* rhombohedral BaTiO3, at 8 GPa: HSE06 calculated direct band gap 3.470 eV [expt.: BaTiO3 (P4mm) at ambient pressure: smallest direct gap = 3.05 eV (298 K, optical absorption)]
* monoclinic SiC (C2/m, monoclinic): LDA calculated direct band gap 1.068 eV [expt.: SiC (cubic, F-43m): smallest direct gap = 6.0 eV (300 K)]
* β-Mg2Si, +2% biaxial strain in the (001) plane: HSE06 calculated direct band gap 2.261 eV, elastic strain energy 7.287 meV/atom, mean in-plane stress (negative in compression) 2.663 GPa [expt.: unstrained Mg2Si (Fm-3m): smallest direct gap = 2.17 eV]
* trigonal LiIrSe2 (P-3m1, trigonal): r2SCAN calculated direct band gap 1.166 eV
* trigonal InAlSb2 (P3m1, trigonal), -0.75% biaxial strain in the (0001) plane: evGW0@r2SCAN calculated direct band gap 1.272 eV
* rhombohedral CsK2Cu3As2 (R-3m, rhombohedral), at 8 GPa: LDA (VWN) calculated direct band gap 0.537 eV
* K2CuIrH6 (P-3m1), +1% biaxial strain in the (0001) plane, other dimensions held: DD-r2SCANH calculated direct band gap 4.526 eV
* cubic PbHg3Te4 (P-43m, cubic): r2SCAN50 calculated direct band gap 2.957 eV
* rhombohedral In3AlSb4 (R3m, rhombohedral): GW (G0W0 from r2SCAN) calculated direct band gap 0.770 eV
* monoclinic Cs2CaZn2Se3S (Cm, monoclinic): DD-r2SCANH calculated direct band gap 3.777 eV
* orthorhombic AlBN2 (Pmn21, orthorhombic), +3% biaxial strain in the (100) plane: LDA calculated direct band gap 4.573 eV
* 2H-CuAlO2, -3.6% biaxial strain in the (11-20) plane, other dimensions held: r2SCANh calculated direct band gap 3.565 eV
* tetragonal SrCu2Te2 (I4/mmm, tetragonal), +2.4% uniaxial strain along [100], other dimensions held: r2SCAN calculated direct band gap 0.713 eV
* tetragonal Ga2Al3Sb5 (I-4m2, tetragonal): HISS calculated direct band gap 1.701 eV
* tetragonal KRb2TeF (P4/mmm, tetragonal): HSE06 calculated direct band gap 3.082 eV
* double perovskite Ba2ScSbO6: mBJ calculated direct band gap 4.386 eV [expt.: band gap = 4.2 eV (powder, diffuse reflectance)]
* tetragonal Al3PSb2 (I-4m2, tetragonal), +0.5% biaxial strain in the (110) plane: LMBJ calculated direct band gap 1.402 eV
* cubic ZnY2O4 (Fd-3m, cubic): AM05 calculated direct band gap 2.515 eV
* orthorhombic ZrSi2C3 (Pmm2, orthorhombic): LAK calculated direct band gap 1.199 eV
* trigonal B3GaN4 (P3m1, trigonal): HSE06 calculated direct band gap 4.623 eV
* TlGaSSe (P63mc): HSE06+D3(BJ) calculated direct band gap 0.966 eV
* BiInO2S (P4mm), on the lattice of BiGaO2S: LDA calculated direct band gap 2.953 eV
* rhombohedral LiHgSeI (R3m, rhombohedral): GW (G0W0 from PBE) calculated direct band gap 0.657 eV
* β-TeO3, +0.8% biaxial strain in the (10-10) plane: HSE03 calculated direct band gap 2.578 eV
* cubic Ag3TeO4F (P-43m, cubic): r2SCAN (remark: doubtful: the gap is so narrow that the bands may be crossed or inverted) calculated direct band gap 0.637 eV
* trigonal As2Se3 (P-3m1, trigonal), +2.4% biaxial strain in the (0001) plane, other dimensions held: HSE06+D3 calculated direct band gap 1.027 eV, elastic strain energy 10.87 meV/atom, mean in-plane stress (negative in compression) 3.056 GPa [expt.: unstrained As2Se3 (phase not stated): smallest direct gap = 2.2 eV (single crystal, optical absorption and photoconduction)]
* zinc blende MgSe, +1.6% biaxial strain in the (001) plane: HSE06 calculated direct band gap 3.530 eV [expt.: unstrained MgSe (zinc blende, F-43m): band gap = 4.05 eV (300 K)]
* LiCdAlTe3 (Cm): HISS calculated direct band gap 2.539 eV
* InAlPAs (R3m): DD-PBE0 calculated direct band gap 1.751 eV
* trigonal SnPAsO6 (P312, trigonal): PBEsol+SOC calculated direct band gap 2.564 eV
* rhombohedral Ga6AlSb7 (R3m, rhombohedral): r2SCAN+D4 calculated direct band gap 0.500 eV
* In2Al5Sb4As3 (R3m): HSE06 calculated direct band gap 1.018 eV, direction-averaged hole mass mh (harmonic mean) 0.191 m_e